Calculated properties

formula, space group, case, method, remark, calculated minimum direct band gap [eV], experiment
α-Sn2P2O7, P21/c, -0.5% biaxial strain in the (001) plane, HSE06@PBE, -, 4.307, -
monoclinic AlCuO8W2, C2/c, -, PBEsol, -, 1.053, -
orthorhombic tin(II) bromide, Pnma, -3.6% biaxial strain in the (001) plane, HSE06@PBE, -, 2.965, unstrained SnBr2 (Pnma): band gap 3.4 eV
trigonal ordered Mg0.5Zn0.5O, P3m1, -, HSE06, -, 3.412, "Mg0.5Zn0.5O (alloy, P63mc): band gap 4.5 eV (film)"
ZrS2, -, "sheet, -1.5% biaxial strain in its plane", HSE06@PBE, -, 2.329, -
rhombohedral Al2Cs2O3S, R-3m, -, HSE06@PBE, -, 4.774, -
orthorhombic O6Pb2SnZr, Pmm2, -, HSE06, -, 3.946, -
indium monoselenide, -, sheet, HSE06@PBE, -, 2.168, -
cubic ordered Sn0.125Si0.875, P-43m, -, GW (G0W0 from PBEsol), -, 0.618, -
Mg2ZnO3, P-3m1, +1.6% uniaxial strain along [0001], HSE06@PBE, -, 4.972, -
trigonal MgNSbSi, P3m1, -, revPBE, -, 0.290, -
monoclinic Ge3N8PbSi2, Pm, "-3.6% uniaxial strain along [010], other dimensions held", PBE0@PBE, -, 3.044, -
rhombohedral BiS6Sb3, R3m, -, revPBE+D3, -, 0.287, -
tetragonal ordered Hf0.5Zr0.5O2, I41/a, +0.5% uniaxial strain along [001], optB88-vdW, -, 4.323, -
tetragonal LaLuMgO4, I4mm, -, r²SCAN, -, 3.467, -
cubic Mg2O6PbZr, Fm-3m, -, r²SCAN, doubtful, 1.360, -
rhombohedral AlInO3, R3m, -, LDA, -, 0.657, -
monoclinic GeO4Sn2Zn, Cm, -, PBE, -, 1.828, -
cubic Ba2O6SnTi, Fm-3m, -, GW (G0W0 from PBE), -, 4.312, -
cubic strontium hafnate, Pm-3m, on the lattice of SrTiO3, RPBE, -, 4.219, "SrHfO3 (Pnma): band gap 6.1 eV (film, spectroscopic ellipsometry)"
tetragonal AlBP2, P-4m2, -, PBEsol, -, 0.590, -
rhombohedral Mg3S2Se, R3, -, PBEsol, -, 2.975, -
Mo4SSe7, Pm, -2.4% uniaxial strain along [100], HSE06@PBE, -, 1.425, -
MgCdCl4, -, "sheet, -0.75% biaxial strain in its plane", PBEsol, -, 4.351, -
InGaAl2P4, P3m1, +3% biaxial strain in the (0001) plane, GW (G0W0 from PBE), -, 1.534, -
triclinic ordered BeI1.25Br0.75, P1, -1% biaxial strain in the (001) plane, r2SCAN+D3(BJ), -, 4.896, -
molybdenum disulfide, -, "sheet, +1.5% biaxial strain in its plane", PBE, -, 1.523, -
rhombohedral scandium(III) selenide, R-3m, -, LDA, -, 1.627, Sc2Se3 (Fddd): band gap 2.13 eV
t-selenium, -, -0.8% uniaxial strain along [11-20], PBE+D3(BJ), -, 0.419, unstrained Se (P3221): smallest direct gap 1.95 eV (at an unstated temperature)
monoclinic ordered Ga0.75Al0.25P0.75As0.25, Cm, "+3% biaxial strain in the (001) plane, other dimensions held", HSE06@PBE, -, 1.609, -
monoclinic ordered CdSe0.25S0.25Te0.5, Pm, -2.4% biaxial strain in the (001) plane, HSE06, -, 0.657, -
monoclinic ordered Mg0.375Zn0.625Te, Pm, -, PBE, -, 1.423, -